DFT results

Formula  Space group  lab value  Theory  Mean density of states in a window of roughly ±0.4 eV centred on E$_F$ [states/eV per atom]  Spin polarization P close to the Fermi level [%]  Maximum local spin moment [μ_B]
Fe$_3$P  I$\bar{4}$, #82  ordered moment 1.25 μB (for Fe, neutron diffraction)  PBEsol  0.964  -21.14  2.050